Calculated properties

HSE06+D3(BJ) gives V3Te4Se2 [P3m1] a heat of formation of -0.53 eV atom⁻¹. rVV10 gives C7H6ClNO2 [P-1] (at 6 GPa) (remark: doubtful) an average electron effective mass of 4.34 mₑ. DFT-PBEsol predicts that Ca2Ti2O5 [P4/mmm] (remark: without LO-TO splitting) has a highest-frequency Γ mode without LO–TO splitting of 636 cm⁻¹. TM gives MgInSnSb [P4mm] (using the MgInSnBi cell parameters) a mean Fermi speed of 9.272 10⁵ m/s. OFR2 gives SrLa2S2F4 [I4/mmm] an average electron effective mass of 0.57 mₑ. PET-OMat-S (machine-learned potential) gives SmTi2AlN [P4/mmm] a bulk elastic modulus of 117 GPa. DFT-HSE06 gives orthorhombic AgCNS [Pnnm] (+2% biaxial strain in the (001) plane) a calculated band gap of 3.52 eV. Measurements on AgCNS (C2/c) find a band gap of 3.4 eV (powder, nanostructure, diffuse reflectance). rVV10 gives C10H4Cl2N4S4 [P21/c] a calculated band gap of 0.99 eV. DFT-PBEsol predicts that Pb7SnSe8 [Fm-3m] has a V/N of 28.0 Å³ per atom. DFT-PBEsol gives K5HF4 [R-3m] a heat of formation of -2.22 eV atom⁻¹. r2SCAN-L gives CuPtAgAl [F-43m] a V/N of 14.9 Å³ per atom. DFT-r2SCAN gives VFeCoGa [F-43m] (+0.8% strain applied along the [001] axis) (remark: doubtful) a net magnetization of 0.27 μB/atom. DFT-PBEsol gives ZrCoSi [Pnma] (under biaxial strain of +2.4% in the (010) plane, other dimensions fixed) a density of states within about 0.4 eV of the Fermi energy of 0.737 states/eV per atom, an energy difference ΔE with respect to the unstrained lattice of 20.32 meV atom⁻¹ and a mean in-plane normal stress in the tension-positive convention of 8.915 GPa. DFT-PBEsol gives ZnMoF6 [R-3] a crystallographic density D_x of 4.288 g cm⁻³, a mean distance to the closest neighbouring atom of 1.963 Å, a lattice parameter a of 5.149 Å, a c-axis lattice parameter of 13.93 Å and an avg. NN distance at the Zn site (6 neighbors) of 2.022 Å. DFT-PBEsol predicts that Ba2IrCuO6 [I4/m] has a lattice parameter a of 5.491 Å, a c-axis lattice parameter of 8.679 Å, a crystallographic density D_x of 7.950 g cm⁻³, a mean distance to the closest neighbouring atom of 2.107 Å, a minimum distance from Ba to its nearest neighbors of 2.746 Å and a maximum distance from Ba to its first-shell neighbors of 3.090 Å. AM05 predicts that Ti3Sn5 [Pmmm] has a density of states within about 0.2 eV of the Fermi energy of 0.645 states/eV per atom. optB86b-vdW predicts that Sr2Zn4Ga3Sn [P-4m2] has a density of states within about 0.2 eV of the Fermi energy of 0.356 states/eV per atom. HSE03 predicts that CaCo2As2 [I4/mmm] (on the lattice of YCo2As2) has a density of states within about 0.2 eV of the Fermi energy of 0.305 states/eV per atom, a DOS spin polarization near E_F of 5.24 % and a maximum local spin moment of 1.016 Bohr magnetons. Experiment gives unstrained CaCo2As2 (I4/mmm) an ordered moment of 0.37 μB (for Co, 10 K, saturation magnetisation). DFT-HSE06 gives CuPtNi2Al2 [Amm2] a density of states within about 0.2 eV of the Fermi energy of 0.290 states/eV per atom, an arithmetic mean of the Voigt and Reuss shear moduli of 65.37 GPa, a polycrystalline Young's modulus (Hill) of 174.0 GPa, a ν (Hill average) of 0.331, a polycrystalline longitudinal elastic wave velocity v_l of 5.220 km s⁻¹ and a transverse elastic wave velocity in the polycrystal of 2.626 km s⁻¹. MACE-MPA-0 (machine-learned potential) gives Sr2HfPtO6 [C2/m] a heat of formation of -2.62 eV atom⁻¹. DFT (LDA) predicts that Sc3As2Se [P-3m1] has a density of states within about 0.2 eV of the Fermi energy of 0.302 states/eV per atom. Stillinger-Weber (force field) gives ZnS [P63mc] (-1.2% uniaxial strain along [11-20]) a V/N of 19.7 Å³ per atom. When unstrained ZnS (4-layer polytype, P63mc) is measured, the volume is 19.81 Å³/atom (diffraction). DFT-r2SCAN predicts that Cd4HgZnTe6 [P3m1] (+3% strain applied along the [0001] axis) has an energy difference ΔE with respect to the unstrained lattice of 5.550 meV atom⁻¹ and a uniaxial stress (+ tensile, − compressive) of 1.825 GPa. DFT-PBEsol predicts that Nb3Ru [Cmcm] ((001) biaxial strain, ε = +2%) has a density of states within about 0.2 eV of the Fermi energy of 0.604 states/eV per atom, an energy difference ΔE with respect to the unstrained lattice of 11.71 meV atom⁻¹ and a mean in-plane normal stress in the tension-positive convention of 5.928 GPa. DFT-r2SCAN predicts that WHf3O8 [Immm] has a V/N of 12.2 Å³ per atom. rMS-RPBEl predicts that Ba3Sr2PbO6 [C2] has an average electron effective mass of 0.70 mₑ. mBEEF gives scheelite-type barium tungsten oxide (under +4.5% shear between [001] and [110]) (remark: doubtful) an average electron effective mass of 3.03 mₑ. DFT-r2SCAN predicts that LiVPtZn [F-43m] has a ν (Hill average) of 0.303, a polycrystalline longitudinal elastic wave velocity v_l of 5.029 km s⁻¹, a transverse elastic wave velocity in the polycrystal of 2.675 km s⁻¹ and a θ_D from elastic constants of 375.4 K. DFT-r2SCAN predicts that Cd3HgS4 [Amm2] ((010) biaxial strain, ε = +1.5%) has a calculated smallest direct gap of 1.038 eV. SevenNet-0 (machine-learned potential) predicts that YTaBi2O8 [Immm] has a heat of formation of -2.10 eV atom⁻¹. MACE-MPA-0 (machine-learned potential) gives Ni2Ag3Cu2 [C2/m] a bulk elastic modulus of 112 GPa. DFT-HSE06 gives GaPdMn2N [P4/mmm] (remark: not the ground state; doubtful: it includes the strain energy of another functional's geometry) a heat of formation of -0.12 eV atom⁻¹.